Sb₂O₂S [Pnnm] by MACE-MPA-0 (machine-learned potential) => volume 17.7 Å³/atom
WAl [Cmcm] by r²SCAN (remark: without LO-TO splitting) => highest zone-center phonon 420 cm-1
AgAcPH [P4/nmm], +1.2% shear strain between [100] and [001] by r²SCAN (remark: without LO-TO splitting) => highest zone-center phonon 917 cm-1
D022 VNi3 [I4/mmm], -0.75% biaxial strain in the (001) plane by HSE06 => volume 10.7 Å³/atom [measured: unstrained VNi3 (I4/mmm): volume = 11.14 Å³/atom (diffraction)]
Ga₂Al₂N₃Sb [C2] by HSE06 => lowest optical phonon at the zone centre (negative if imaginary) 121.5 cm⁻¹
ordered Sr₅Mg₀.₅Cd₀.₅ [I4/mmm], on the lattice of Ca10MgCd by HSE06 => computed band gap 0.00 eV
Na₂LaScSeS₃ [Pm], +1% biaxial strain in the (010) plane by PBEsol => lowest optical phonon at the zone centre (negative if imaginary) 62.79 cm⁻¹, mean electronic relative permittivity 6.011, long-wavelength refractive index (mean over directions) 2.452
V₂CIn [P6₃/mmc] by HSE06 => volume 13.0 Å³/atom